crystal, space group, system, measured, method, remark, result
AlB2-type ScB₂, -, -, -, revPBE, -, D(E) averaged from about 0.2 eV below to about 0.2 eV above EF 0.303 states/eV per atom; average Fermi velocity 6.036 10⁵ m/s
1T-PdTe₂, -, -, -, revPBE, -, D(E) averaged from about 0.2 eV below to about 0.2 eV above EF 0.505 states/eV per atom; average Fermi velocity 6.226 10⁵ m/s
hexagonal ReB₂, -, uniaxial [0001] strain of -1%, -, DFT (PBEsol), -, "D(E) averaged from about 0.2 eV below to about 0.2 eV above EF 0.204 states/eV per atom; unscreened plasma energy averaged over polarisation directions 6.128 eV; basal-plane Drude plasma energy ħω_p 4.612 eV; free-carrier plasma energy in the c direction 8.372 eV; product of resistivity and electron mean free path, averaged over directions 10.92 10⁻¹⁶ Ω m²; (ρλ)_ab 17.14 10⁻¹⁶ Ω m²"
hexagonal RuCu, P-6m2, -, -, DFT-LDA, -, D(E) averaged from about 0.2 eV below to about 0.2 eV above EF 1.177 states/eV per atom; average Fermi velocity 3.855 10⁵ m/s
Mo, -, -, -, RPBE, -, D(E) averaged from about 0.2 eV below to about 0.2 eV above EF 0.624 states/eV per atom; average Fermi velocity 8.088 10⁵ m/s
TiHfCN, P4/mmm, -, -, DFT (PBE), -, D(E) averaged from about 0.2 eV below to about 0.2 eV above EF 0.290 states/eV per atom; average Fermi velocity 6.734 10⁵ m/s
Ta, Im-3m, at 1.5 GPa, Ta (Im-3m) at ambient pressure: plasma energy = 6.2 eV, DFT (PBEsol), -, "D(E) averaged from about 0.2 eV below to about 0.2 eV above EF 1.296 states/eV per atom; average Fermi velocity 6.174 10⁵ m/s; unscreened plasma energy averaged over polarisation directions 9.159 eV; product of resistivity and electron mean free path, averaged over directions 4.101 10⁻¹⁶ Ω m²"
IrRhCu6, P-6m2, -, -, LDA (VWN), -, D(E) averaged from about 0.2 eV below to about 0.2 eV above EF 0.890 states/eV per atom
NbMoN2, Imm2, on the lattice of WMoN2, -, DFT (PBE), -, D(E) averaged from about 0.2 eV below to about 0.2 eV above EF 0.361 states/eV per atom; average Fermi velocity 5.111 10⁵ m/s
L12 PtCu₃, -, -, -, r²SCAN+rVV10, doubtful, D(E) averaged from about 0.2 eV below to about 0.2 eV above EF 0.421 states/eV per atom; average Fermi velocity 5.606 10⁵ m/s
hexagonal Ti₂InC, P6₃/mmc, at 5 GPa, -, PBE+SOC, -, D(E) averaged from about 0.2 eV below to about 0.2 eV above EF 0.304 states/eV per atom
AgAl3, Pm-3m, -, -, WC, -, D(E) averaged from about 0.2 eV below to about 0.2 eV above EF 0.342 states/eV per atom; average Fermi velocity 12.94 10⁵ m/s
cubic Cd₂C, Fm-3m, -, -, r²SCAN+rVV10, -, D(E) averaged from about 0.2 eV below to about 0.2 eV above EF 0.095 states/eV per atom
VAs, P63/mmc, -, -, r2SCAN meta-GGA, -, D(E) averaged from about 0.2 eV below to about 0.2 eV above EF 0.706 states/eV per atom; average Fermi velocity 2.055 10⁵ m/s
cubic Li₂AuGa, F-43m, -, -, DFT (PBEsol), -, D(E) averaged from about 0.2 eV below to about 0.2 eV above EF 0.294 states/eV per atom; average Fermi velocity 10.41 10⁵ m/s; GH 31.97 GPa; VRH Young's modulus 83.23 GPa; single-crystal elastic constant C11 86.20 GPa; single-crystal elastic constant C12 61.83 GPa
orthorhombic Ru₃Al, Immm, -, -, DFT (PBE), -, D(E) averaged from about 0.2 eV below to about 0.2 eV above EF 0.931 states/eV per atom; average Fermi velocity 3.175 10⁵ m/s
tetragonal MoCoNiCu, I-4m2, -, -, r2SCAN meta-GGA, -, "D(E) averaged from about 0.2 eV below to about 0.2 eV above EF 0.724 states/eV per atom; average Fermi velocity 3.029 10⁵ m/s; unscreened plasma energy averaged over polarisation directions 4.325 eV; basal-plane Drude plasma energy ħω_p 5.078 eV; free-carrier plasma energy in the c direction 2.129 eV; product of resistivity and electron mean free path, averaged over directions 9.442 10⁻¹⁶ Ω m²"
rhombohedral CaGa₂, R-3m, constrained to the CaSi₂ lattice, -, DFT (PBEsol), -, D(E) averaged from about 0.2 eV below to about 0.2 eV above EF 0.790 states/eV per atom; average Fermi velocity 5.256 10⁵ m/s
AlB2-type YB₂, P6/mmm, -, -, DFT (PBEsol), -, "D(E) averaged from about 0.2 eV below to about 0.2 eV above EF 0.330 states/eV per atom; average Fermi velocity 6.015 10⁵ m/s; unscreened plasma energy averaged over polarisation directions 5.282 eV; basal-plane Drude plasma energy ħω_p 5.508 eV; free-carrier plasma energy in the c direction 4.800 eV; product of resistivity and electron mean free path, averaged over directions 11.16 10⁻¹⁶ Ω m²"
hexagonal RuMo, P-6m2, -, -, DFT-LDA, -, D(E) averaged from about 0.2 eV below to about 0.2 eV above EF 0.886 states/eV per atom; average Fermi velocity 5.216 10⁵ m/s
cubic AuAl₂, Fm-3m, constrained to the PtAl₂ lattice, -, DFT (PBE), -, D(E) averaged from about 0.2 eV below to about 0.2 eV above EF 0.297 states/eV per atom; average Fermi velocity 10.97 10⁵ m/s; GH 40.54 GPa; VRH Young's modulus 110.7 GPa; single-crystal elastic constant C11 174.3 GPa; single-crystal elastic constant C12 118.3 GPa
hexagonal VSi₂, -, -, -, DFT-LDA, -, D(E) averaged from about 0.2 eV below to about 0.2 eV above EF 0.574 states/eV per atom
TaWNbRu, F-43m, -, -, AM05, -, D(E) averaged from about 0.2 eV below to about 0.2 eV above EF 0.508 states/eV per atom; average Fermi velocity 3.340 10⁵ m/s
trigonal Pt₂Al₃, P-3m1, "biaxial ε∥ = +1.5%, (0001) plane", -, vdW-DF-C09, -, D(E) averaged from about 0.2 eV below to about 0.2 eV above EF 0.181 states/eV per atom; energy difference ΔE with respect to the unstrained lattice 6.640 meV atom⁻¹; direction-averaged in-plane stress σip (positive for tension) 4.373 GPa
Nb2CGa MAX phase, P63/mmc, -, -, DFT (PBE), -, D(E) averaged from about 0.2 eV below to about 0.2 eV above EF 0.433 states/eV per atom
MgPtSb, F-43m, on the lattice of MgAgSb, -, DFT-LDA, -, D(E) averaged from about 0.2 eV below to about 0.2 eV above EF 0.427 states/eV per atom; average Fermi velocity 7.630 10⁵ m/s
fluorite-type CoSi2, Fm-3m, -3% uniaxial strain along [001], unstrained CoSi2 (Fm-3m): plasma energy = 5.8 eV (optical), RPBE, -, "D(E) averaged from about 0.2 eV below to about 0.2 eV above EF 0.356 states/eV per atom; average Fermi velocity 7.194 10⁵ m/s; unscreened plasma energy averaged over polarisation directions 6.314 eV; basal-plane Drude plasma energy ħω_p 6.417 eV; free-carrier plasma energy in the c direction 6.102 eV; product of resistivity and electron mean free path, averaged over directions 9.343 10⁻¹⁶ Ω m²"
Al, -, "biaxial ε∥ = -0.75%, (001) plane", "unstrained Al (Fm-3m): plasma energy = 14.8 eV, plasma energy = 12.5 eV (298 K, intraband Drude strength, optical), plasma energy = 12.3 eV (Drude fit to optical data), product of resistivity and mean free path = 7.6 10⁻¹⁶ Ω m² (single crystal, by Fuchs' model, residual resistivity against thickness)", r2SCAN meta-GGA, -, "D(E) averaged from about 0.2 eV below to about 0.2 eV above EF 0.344 states/eV per atom; average Fermi velocity 15.45 10⁵ m/s; unscreened plasma energy averaged over polarisation directions 12.33 eV; basal-plane Drude plasma energy ħω_p 12.30 eV; free-carrier plasma energy in the c direction 12.39 eV; product of resistivity and electron mean free path, averaged over directions 5.393 10⁻¹⁶ Ω m²"
NbMo3, P4/mmm, -, -, DFT-LDA, -, D(E) averaged from about 0.2 eV below to about 0.2 eV above EF 0.503 states/eV per atom; average Fermi velocity 7.275 10⁵ m/s
TaWC2, P-6m2, -, -, DFT (PBEsol), -, D(E) averaged from about 0.2 eV below to about 0.2 eV above EF 0.411 states/eV per atom
delta-HfN, -, "biaxial ε∥ = -1.2%, (110) plane", "HfN (Fm-3m): plasma energy = 8.01 eV (film, 295 K, Drude-Lorentz fit to published optical spectra)", DFT (PBE), -, "D(E) averaged from about 0.2 eV below to about 0.2 eV above EF 0.305 states/eV per atom; average Fermi velocity 10.69 10⁵ m/s; unscreened plasma energy averaged over polarisation directions 9.227 eV; product of resistivity and electron mean free path, averaged over directions 6.542 10⁻¹⁶ Ω m²; energy difference ΔE with respect to the unstrained lattice 5.850 meV atom⁻¹; direction-averaged in-plane stress σip (positive for tension) -6.572 GPa"
AlB2-type TiB2, P6/mmm, "+2% biaxial strain in the (0001) plane, other dimensions held", -, WC, -, D(E) averaged from about 0.2 eV below to about 0.2 eV above EF 0.131 states/eV per atom